DFT results

Task: estimate the rSCAN result for NbTiN2 (space group P-6m2) (on the lattice of HfTiN2).
Answer: density of states within about 0.2 eV of the Fermi level 0.537 states/eV per atom and mean Fermi velocity 3.540 10⁵ m/s

Task: estimate the AM05 result for GaAl4P5 (space group I-4m2) (+1% biaxial strain in the (001) plane, other dimensions held).
Answer: energy relative to the unstrained cell 2.397 meV/atom and mean in-plane stress, positive in tension 1.813 GPa

Q: What does GGA-PBEsol give for Os2MgZn4Ga (space group R-3m) (remark: doubtful: it includes the strain energy of another functional's geometry)?
A: The energy of formation is 0.22 eV per atom.

Q: What does SevenNet-0 (machine-learned potential) give for La2PbZrO6 (space group R-3)?
A: The bulk modulus is 89 GPa.

Q: What does RPBE give for fluorite HfO2 (remark: doubtful: it includes the strain energy of another functional's geometry)?
A: The energy relative to the Pca21 structure is 65.75 meV/atom.

Q: What does r²SCAN give for Ge3Si3N8 (space group Imm2) (+3% biaxial strain in the (001) plane)?
A: The longest distance from N to its first shell of neighbours is 2.026 Å and the strain normal to the (001) plane is -2.265 %.

Task: estimate the GGA-PBEsol result for beta′-AgZn (-1% uniaxial strain along [111]).
Answer: density of states within about 0.2 eV of the Fermi level 0.242 states/eV per atom, mean Fermi velocity 14.63 10⁵ m/s, energy relative to the unstrained cell 0.703 meV/atom and uniaxial stress, positive in tension -1.564 GPa

Q: What does GGA-PBEsol give for CoAgCu2Al6 (space group P3m1)?
A: The energy of formation is -0.26 eV per atom.

Q: What does SevenNet-l3i5+D3(BJ) (machine-learned potential) give for YLuO3 (space group P3m1)?
A: The bulk modulus is 148 GPa.

Task: estimate the HSE06@PBE result for Ba2AgInO4 (space group P4/mmm).
Answer: computed band gap 2.48 eV

Q: What does GGA-PBEsol give for cubic PbTiO3?
A: The volume is 12.1 Å³ per atom.
As measured, PbTiO3 (P4mm) has a volume of 12.63 Å³/atom (diffraction).

Task: estimate the r²SCAN result for Ba3HfSn2O9 (space group Cmmm) (remark: doubtful).
Answer: hole mass (harmonic mean over directions) 1.139 m_e